Relaxed structures from a DFT study of BP (F-43m) with Cd on 6.25% of the B sites (2.7×10²¹ cm⁻³); periodic array of neutral dopants, at the undoped r2SCAN lattice

They can include metastable forms, forms that only their symmetry keeps from distorting, and reference structures, such as a clean host or a free molecule. Many lattices were held, and may come from another functional.

A doped cell (CdB15P16), relaxed in r2SCAN on the undoped crystal's lattice:
{"group": "I-43m", "cell": {"a": 9.072}, "sites": [["B", "6b", 0, 0, 0.5], ["B", "24g", 0.0008, 0.2551, 0.2551], ["Cd", "2a", 0, 0, 0], ["P", "8c", 0.1465, 0.1465, 0.1465], ["P", "24g", 0.1218, 0.1218, 0.6244]]}
